Cu₃CeBi₂ (P3̄m1) by PET-OMat-S (machine-learned potential) -> formation energy -0.06 eV/atom
TaWTi (Amm2) by PBEsol -> formation energy -0.02 eV/atom
NiAs-type NbS (P63/mmc), +2% uniaxial strain along [1-100] by mBEEF -> volume 15.4 Å³/atom [measured: unstrained NbS (P63/mmc): volume 15.42 Å³/atom (diffraction)]
MoN (P63/mmc), +0.5% uniaxial strain along [0001] by rev-vdW-DF2 -> density of states within about 0.2 eV of the Fermi level 0.387 states/eV per atom, energy relative to the unstrained cell 0.453 meV/atom, uniaxial stress, positive in tension 3.228 GPa